Measurements on Be2O4Si (R-3) find a band gap of 8.5 eV (single crystal, 300 K, estimate from VUV reflection and luminescence excitation spectra). With HSE06, we obtain for triclinic Be2O4Si in P-1, No. 2 a calculated band gap of 7.12 eV. With HSE06, we obtain for triclinic Bi2Cr5O18 in P1, No. 1 a calculated band gap of 2.88 eV. In experiments on GaLiS2 (Pna21), the band gap is 4.15 eV. Calculations on tetragonal GaLiS2 in P-4m2, No. 115 with HSE06 yield a calculated band gap of 3.43 eV. Calculations on triclinic ordered Ga0.5Al1.5Te3 in P1, No. 1 with G0W0 with spin-orbit coupling yield a calculated band gap of 1.95 eV. Calculations on trigonal AlLiMg2Se3Te in P-3m1, No. 164 with HSE06 yield a calculated band gap of 2.75 eV. With HSE06, we obtain for Pb3HfO8 in Cmmm a calculated band gap of 1.64 eV. With HSE06, we obtain for Mg3Sc10N12 in R3 a calculated band gap of 1.68 eV. Calculations on Ge5As2Te8 in P-3m1 with r²SCAN+rVV10 yield a calculated band gap of 0.00 eV. With r²SCAN+rVV10, we obtain for Mg8Hg7RuSe8S7Cl in Cm a calculated band gap of 0.00 eV. With HSE06, we obtain for triclinic Ca7La16O48Sn8Zn in P-1, No. 2 a calculated band gap of 5.51 eV. Calculations on monoclinic BiO40ReTa7V7 in Cm, No. 8 with r²SCANh yield a calculated band gap of 3.33 eV. Experiment gives O2Pb (β, P42/mnm) an optical gap of 1.7 eV. With HSE06 with spin-orbit coupling, we obtain for tetragonal O2Pb in P4/nmm, No. 129 a calculated band gap of 1.97 eV. In experiments on Li3O4Ta (alloy, Fm-3m), the band gap is 4.65 eV. Calculations on cubic Li3O4Ta in I-43m, No. 217 with DD-r²SCANH with spin-orbit coupling yield a calculated band gap of 7.46 eV. Calculations on monoclinic O8Si3Sr2 in P21/c, No. 14 with DD-r²SCANH with spin-orbit coupling yield a calculated band gap of 8.45 eV. When SSn (Pnma) is measured, the band gap is 1.1 eV (herzenbergite, indirect). With r2SCAN, we obtain for orthorhombic SSn in Pnma, No. 62 a calculated band gap of 0.69 eV. With HSE06, we obtain for double perovskite Ba2MgO6Te a calculated band gap of 3.94 eV. Calculations on InNbO3 in R-3 with r2SCAN yield a calculated band gap of 1.09 eV. Calculations on triclinic CuO5V2 in P1, No. 1 with HSE06 yield a calculated band gap of 1.19 eV. With GW (G0W0@r²SCAN), we obtain for hexagonal BCNa in P63/mmc, No. 194 a calculated band gap of 1.66 eV. With HSE06, we obtain for FeW4(N2)2(N3)22Br in P1 a calculated band gap of 0.49 eV. With HSE06, we obtain for orthorhombic CaNO3SiY in Pnma, No. 62 a calculated band gap of 3.74 eV. As measured, GeNa2Se3 (P21/c) has a band gap of 2.6 eV (absorption edge in optical transmission). Calculations on monoclinic GeNa2Se3 in P21/c, No. 14 with HSE06 yield a calculated band gap of 2.67 eV. Calculations on alpha-HfMo2O8 with HSE06 yield a calculated band gap of 4.71 eV. Calculations on monoclinic Br32Ca16Cs15I16Na in Cm, No. 8 (nonmagnetic calculation) with r²SCAN0 yield a calculated band gap of 6.44 eV. With PBEsol, we obtain for orthorhombic BaPd in Cmcm, No. 63 a calculated band gap of 0.00 eV. Calculations on tetragonal K2Mg6N4P6SSrTh4 in I4/mmm, No. 139 with HSE06 yield a calculated band gap of 1.25 eV. Calculations on monoclinic BiCsO2 in C2/c, No. 15 with HSE06 yield a calculated band gap of 3.42 eV. With HSE06, we obtain for cubic Bi6O19Sr4 in I23, No. 197 a calculated band gap of 1.81 eV. Calculations on cubic CeO4Th in Fd-3m, No. 227 with HSE06 yield a calculated band gap of 3.54 eV. With DD-r²SCANH with spin-orbit coupling, we obtain for InCrNbO7 in P-3 a calculated band gap of 4.36 eV. Measurements on FeO4V (P-1) find an optical gap of 2.1 eV. Calculations on orthorhombic FeO4V in Cmcm, No. 63 with HSE06 yield a calculated band gap of 3.40 eV. With an optimally tuned hybrid with spin-orbit coupling, we obtain for Li4GaAl3O8 in P1 a calculated band gap of 8.15 eV.